Calculated properties

Formula, Space group, Case, Method, Result, measured
A-type Pr2O3, P-3m1, -, r²SCAN, cell volume per atom 16.0 Å3/atom, Pr2O3 (P321): volume 15.40 Å³/atom (diffraction)
InCu₁₆La₁₅O₄₈, R3, -, r2SCAN+U, site magnetic moment (max.) 0.80 μ_B; Js 0.00 T, -
ordered CdSnSb₁.₅P₀.₅, C2, -, r2SCANh, theoretical VBM–CBM gap 0.45 eV, -
Cd₂PtCa, Cmcm, (010)-oriented surface, r²SCAN, vacuum work function 3.04 eV, -
InSbTe₂, R3̄m, -, r2SCAN+rVV10, bulk modulus 40 GPa, -
Ga5As3Te3, Pmm2, -, HSE, theoretical VBM–CBM gap 0.35 eV, -
Ir₇Cr₃, C2/m, -, r²SCAN, elastic shear modulus 200 GPa; E-modulus 488 GPa, -
CuMg2GaS4, I-42m, -, r²SCAN, ρ_calc 3.13 g/cm^3; energy above the lowest-energy combination of other phases 38 meV/atom; atomization energy per atom 3.90 eV/atom, -